kotulskite (PdTe) (P63/mmc, #194), strained +0.75% in shear between [1-100] and [0001]
functional: PBEsol+SOC
DOS within ~0.2 eV of E_F: 0.500 states/eV per atom
mean Fermi speed: 5.581 10⁵ m/s

orthorhombic Ti5Co6Cu (Immm, #71)
functional: r²SCAN
cell length a: 4.045 angstrom
unit-cell parameter b: 6.116 angstrom
lattice parameter c: 12.04 angstrom
density ρ: 7.318 g cm⁻³
average nearest-neighbor distance ⟨d_NN⟩: 2.474 angstrom

anticotunnite Li2O
functional: HSE06
V/N: 7.5 Å³/atom
lab value: Li2O (Fm-3m): volume = 8.26 Å³/atom (diffraction)

orthorhombic C2HgN2O2 (Cmce, #64), at 1.5 GPa
functional: HSE06+D3
V/N: 14.7 Å³/atom

MnFe8Pt2Pd (Amm2), +4.5% shear strain between [001] and [010]
functional: EV93
remark: not the ground state; doubtful: the cells may differ in a second way, such as a distortion that only some of them made, so their differences needn't come from the stated change
DOS within ~0.4 eV of E_F: 0.828 states/eV per atom

tetragonal LiAgWO4 (I-4, #82)
functional: GGA-PBEsol
wavenumber of the lowest-lying optical phonon at the Brillouin zone centre (negative if imaginary): 59.65 cm⁻¹
direction-averaged optical dielectric constant: 3.468
n_avg (long-wavelength limit, mean over directions): 1.862
extraordinary minus ordinary refractive index: 0.121

orthorhombic FrKMnF5 (Pmmm, #47)
functional: M05-2X
magnetic moment: 0.00 Bohr magnetons per atom

Pd6CoAl2 (Fmmm)
functional: r²SCAN
largest atomic spin magnetic moment: 2.153 Bohr magnetons

triclinic C6H8O4 (P1, #1), at 4 GPa
functional: r2SCAN+D3(BJ)
V/N: 7.3 Å³/atom

tetragonal Co4PtPd2Ni3 (P4mm, #99), at 10 GPa
functional: HSE06
computed bandgap: 0.00 eV

triclinic Cd8GaSi (P1, #1)
functional: WC
remark: doubtful: it includes the strain energy of another functional's geometry
formation enthalpy: 0.13 eV per atom

CBr4 (C2/c), at 8 GPa
functional: HSE06+D3
computed bandgap: 3.52 eV

1T-PtS2 (P-3m1, #164)
functional: RPA@r2SCAN
formation enthalpy: -0.46 eV per atom
lab value: formation enthalpy = -26 kcal/mol (298 K)

monoclinic TiWO5 (C2/c, #15)
functional: GGA-PBEsol
average distance from the Ti site to its 4 nearest neighbors: 1.808 angstrom

cubic Sc4Po3Te (Pm-3m, #221)
functional: GGA-PBEsol
bulk elastic modulus: 63 GPa

orthorhombic Mg3GaSn4 (Pmmm, #47), +1% (001) biaxial strain
functional: r²SCAN
longest Ga bond length in the first coordination shell: 3.227 angstrom